First-principles data

Calculations on NbTaP2 (#123) with vdW-DF-cx yield an average volume per atom of 16.1 A^3/atom.

With DFT (PBEsol), we obtain for Zn2CdS2Se (#119) an average volume per atom of 22.1 A^3/atom.

With DFT (PBEsol), we obtain for HfSTe (#216) an average volume per atom of 26.7 A^3/atom.

Calculations on MoSi2-type Al2Os with DFT (PBEsol) yield an average volume per atom of 13.8 A^3/atom.

Experimentally, ZrO2 (P42/nmc) has a volume of 11.13 Å³/atom (diffraction). Calculations on t-ZrO2 with rVV10 yield an average volume per atom of 11.7 A^3/atom.

In the lab, unstrained GaP (F-43m) shows a volume of 20.24 Å³/atom (diffraction). Calculations on zinc blende GaP (#216) (biaxially strained by +0.75% in the (001) plane) with MACE-MPA-0 (machine-learned potential) yield an average volume per atom of 21.0 A^3/atom.

Experimentally, HgS (F-43m) has a volume of 25.05 Å³/atom (diffraction). With Stillinger-Weber (force field), we obtain for beta-HgS (#216) an average volume per atom of 25.1 A^3/atom.

Measurements on Ta (Im-3m) find a volume of 18.01 Å³/atom (diffraction). Calculations on Ta (Im-3m) with r2SCAN meta-GGA yield an average volume per atom of 18.2 A^3/atom.